{"compound": "Mn₆PtAl", "space_group": "Pm-3, No. 200", "method": "BLYP", "density of states within about 0.2 eV of the Fermi level [states/eV per atom]": 1.322, "spin polarisation near the Fermi level [%]": -1.65, "largest spin moment on one atom [μB]": 3.067}
{"compound": "ZrIr6Al", "space_group": "P4/mmm", "method": "DFT-HSE06", "energy of formation [eV/atom]": -0.67}
{"compound": "YbTaO₄ (ytterbium tantalate)", "space_group": "I4₁/amd, No. 141", "method": "DFT-PBEsol", "elastic constant C13 [GPa]": 91.55, "elastic constant C33 [GPa]": 275.8, "elastic constant C44 [GPa]": 16.15, "Poisson's ratio (Hill average)": 0.387}
{"compound": "ordered PbCd₀.₅Zn₀.₅Se₂", "space_group": "Pm, No. 6", "method": "DFT-PBEsol", "mean electron mass [m_e]": 0.47}
{"compound": "HfTa₂Pt₂S₁₀", "space_group": "C2/m, No. 12", "system": "biaxial ε∥ = +4.5%, (001) plane", "method": "r²SCAN+D3(BJ)", "longest distance from Pt to its first shell of neighbours [Å]": 2.410, "strain normal to the (001) plane [%]": -4.682}
{"compound": "2H-vanadium ditelluride", "experiment": "VTe2 (C2/m): volume 24.47 Å³/atom (diffraction)", "method": "r²SCAN+rVV10", "volume [Å³/atom]": 26.2}
{"compound": "InAl₅P₂As₄", "space_group": "P3m1, No. 156", "system": "biaxial ε∥ = -1%, (0001) plane", "method": "DD-PBE0", "onset of strong absorption (10 per μm) [eV]": 3.115, "reflectance at 589 nm [%]": 27.79, "refractive index at 589 nm": 3.228, "extinction coefficient at 589 nm": 0.070, "refractive index at 193 nm": 1.632, "extinction coefficient at 193 nm": 2.873}
{"compound": "YBO2Se", "space_group": "Cmc21", "system": "+1.2% uniaxial strain along [010]", "method": "DFT-r2SCAN", "volume [Å³/atom]": 19.6}
{"compound": "Sn2Pb2HgTe5", "space_group": "Cm", "method": "PET-OMat-S (machine-learned potential)", "lowest optical phonon at the zone centre (negative if imaginary) [cm⁻¹]": 19.30}
{"compound": "ordered SnSe₀.₅Te₀.₅", "space_group": "Cm, No. 8", "method": "MS0", "mean electron mass [m_e]": 0.17}
{"compound": "MnFeZrGe2", "space_group": "I-4m2", "system": "+3% biaxial strain in the (110) plane, other dimensions held", "method": "DFT-PBEsol", "remark": "doubtful", "energy relative to the unstrained cell [meV/atom]": 28.38}
{"compound": "V₃Cu", "space_group": "Cmmm, No. 65", "method": "DFT-PBEsol", "lowest optical phonon at the zone centre (negative if imaginary) [cm⁻¹]": 94.92}
{"compound": "Co5Ni3Fe2", "space_group": "Amm2", "system": "on the lattice of Co5Ni3Pt2", "method": "DFT-PBEsol", "computed band gap [eV]": 0.00}
{"compound": "ferruccite (sodium fluoroborate)", "system": "under uniaxial strain of +1.2% in the [001] direction", "experiment": "unstrained NaBF4 (Cmcm): volume 12.11 Å³/atom (diffraction)", "method": "DFT-PBEsol", "volume [Å³/atom]": 12.1}
{"compound": "ordered Cu₂ZrTe₂.₅S₀.₅", "space_group": "Cm, No. 8", "method": "DFT-PBEsol", "volume [Å³/atom]": 23.3}
{"compound": "As₃N₅", "space_group": "C2/c, No. 15", "method": "vdW-DF3-opt1", "computed smallest direct gap [eV]": 1.799}
{"compound": "In3BN3Sb", "space_group": "P3m1", "method": "HSEsol", "computed band gap [eV]": 0.00}
{"compound": "Ta2MoO8", "space_group": "Cmm2", "system": "+1.6% biaxial strain in the (100) plane", "method": "DFT-PBEsol", "hole mass (harmonic mean over directions) [m_e]": 2.514, "energy relative to the unstrained cell [meV/atom]": 8.180, "mean in-plane stress, positive in tension [GPa]": 5.846}
{"compound": "Al₂P₄N₃As₃", "space_group": "Amm2, No. 38", "method": "PET-OMAD-S (machine-learned potential)", "remark": "doubtful: it includes the strain energy of another functional's geometry", "energy of formation [eV/atom]": 0.08}
{"compound": "K₂CaSnSe₄", "space_group": "P2/m, No. 10", "method": "DFT-r2SCAN", "volume [Å³/atom]": 28.8}
{"compound": "chalcopyrite ZnSiP2", "space_group": "I-42d", "system": "+1.6% biaxial strain in the (001) plane, other dimensions held", "experiment": "unstrained ZnSiP2 (I-42d): electron mass 0.4 m_e (single crystal)", "method": "TASK", "mean electron mass [m_e]": 0.37}
{"compound": "WCo3Si5", "space_group": "I-4m2", "system": "-0.8% biaxial strain in the (001) plane", "method": "r²SCAN+rVV10", "computed band gap [eV]": 0.00}
{"compound": "HfFeAl₅", "space_group": "P4/mmm, No. 123", "system": "10 GPa", "method": "DFT-r2SCAN", "change in volume [%]": -6.761}
{"compound": "Cu2ZrTe3", "space_group": "P21/m", "method": "HSE06+D3(BJ)", "computed smallest direct gap [eV]": 0.542}
{"compound": "C₅H₅FIN", "space_group": "P2₁/m, No. 11", "system": "3 GPa", "method": "HSE06+D3", "mean electron mass [m_e]": 1.24}
{"compound": "C₅H₈Te₃", "space_group": "C2/c, No. 15", "system": "2 GPa", "method": "r²SCAN+rVV10", "mean electron mass [m_e]": 0.62}
{"compound": "Sr2ZnGeN", "space_group": "P21/m", "method": "vdW-DF2", "computed band gap [eV]": 0.00}
{"compound": "Bi3AsS3", "space_group": "P21/m", "method": "WC", "remark": "doubtful: it includes the strain energy of another functional's geometry", "energy of formation [eV/atom]": -0.25}
{"compound": "B₅PAs₂Sb₂", "space_group": "I-4m2, No. 119", "method": "M11-L", "mean electron mass [m_e]": 0.44}
{"compound": "Ni₃B₂", "space_group": "Immm, No. 71", "system": "under uniaxial strain of +1% in the [001] direction", "method": "MS-PBEl", "computed band gap [eV]": 0.00}
{"compound": "C₁₃H₆S₁₂", "space_group": "P-1, No. 2", "system": "0.5 GPa", "method": "DFT (LDA)", "hole mass (harmonic mean over directions) [m_e]": 1.245}
{"compound": "NbV₄Co", "space_group": "F-43m, No. 216", "method": "PBEsol+DMFT", "largest lasting moment of a d shell in the paramagnet [μB]": 0.452, "largest instantaneous moment of a d shell [μB]": 1.882, "mass enhancement of the quasiparticles": 1.383}